DFT results

SrCaY4O8 in Amm2, +2.4% biaxial strain in the (001) plane, other dimensions held by DFT (PBEsol) -> energy relative to the unstrained structure 13.38 meV atom⁻¹, average of the two in-plane principal stresses (tension taken as positive) 6.239 GPa
Sc<sub>4</sub>CAs<sub>2</sub> in I4/mmm, #139 by PET-OMat-S (machine-learned potential) -> Hill-averaged shear modulus G<sub>H</sub> 47.55 GPa, isotropic Young's modulus in the Voigt–Reuss–Hill (VRH) scheme 121.3 GPa, C<sub>11</sub> 185.1 GPa, C<sub>12</sub> 24.21 GPa, C<sub>13</sub> 48.69 GPa, C<sub>33</sub> 199.4 GPa
SiGe in P-6m2, #187, (10-10) biaxial strain, ε = +0.75% by PET-MAD-S 1.6 (machine-learned potential) (remark: without LO-TO splitting) -> maximum zone-center phonon frequency (no LO-TO splitting) 458 cm^-1; vs measured: Si0.5Ge0.5 (diamond-type random alloy, Fd-3m): highest zone-centre phonon = 490 cm⁻¹ (film, 300 K, Raman scattering)
Cd<sub>2</sub>Mg<sub>4</sub>S<sub>5</sub>Se in P3m1, #156 by r2SCAN meta-GGA -> ρ<sub>calc</sub> 3.223 g/cm3, mean nearest-neighbour (NN) spacing 2.484 Å, lattice constant a 4.085 Å, cell length c 20.02 Å, ⟨d<sub>NN</sub>⟩ (Mg site, 4-fold coordination) 2.476 Å
SrO<sub>3</sub> in P-42<sub>1</sub>m, #113 by r2SCAN meta-GGA -> reciprocal of the direction-averaged inverse hole effective mass 2.000 m0, Hill-averaged shear modulus G<sub>H</sub> 46.65 GPa, isotropic Young's modulus in the Voigt–Reuss–Hill (VRH) scheme 117.8 GPa, C<sub>11</sub> 142.2 GPa, C<sub>12</sub> 82.41 GPa
Nb<sub>11</sub>Ta in Cmmm, #65, at 3 gigapascals by DFT (PBEsol) -> cell volume per atom 17 Å³/atom
S in P3<sub>2</sub>21, #154, at 0.5 gigapascals by GW (G0W0@PBE) -> computed minimum vertical band gap 3.640 eV
YMn3Al3GaO12 in R-3, spins up-up-down by HISS -> maximum site-projected spin moment 3.346 μB, energy relative to the ferromagnetically initialized state -6.748 meV per Mn atom
Pb3MoO6 in C2/m by r2SCAN meta-GGA -> cell volume per atom 15 Å³/atom
Sn<sub>4</sub>Ge<sub>2</sub>S<sub>3</sub>Te<sub>3</sub> in P2/m, #10 by SevenNet-l3i5 (machine-learned potential) -> cell volume per atom 28 Å³/atom
Mg<sub>4</sub>Pd<sub>3</sub>Cu in Pmmm, #47 by HSE06 hybrid DFT -> electronic DOS in a window of about ±0.4 eV centered on the Fermi energy 0.296 states/eV per atom
Al<sub>8</sub>PAs<sub>5</sub>Sb<sub>2</sub> in R3m, #160, (11-20) biaxial strain, ε = +1% by DFT (PBEsol) -> energy relative to the unstrained structure 2.016 meV atom⁻¹, average of the two in-plane principal stresses (tension taken as positive) 1.369 GPa
Ga<sub>5</sub>Al<sub>3</sub>PSb<sub>7</sub> in Pmm2, #25 by vdW-DF2 -> computed energy band gap 0.2 eV
BaLi2Ga in R-3m by optB86b-vdW -> formation enthalpy -0.2 eV per atom
Sr<sub>6</sub>AgPt in R-3, #148 by r2SCAN meta-GGA -> cell volume per atom 45 Å³/atom
Cs<sub>4</sub>IrS<sub>4</sub> in C2/m, #12, +3% strain applied along the [100] axis by HSE06 hybrid DFT (remark: not the ground state) -> computed energy band gap 0.9 eV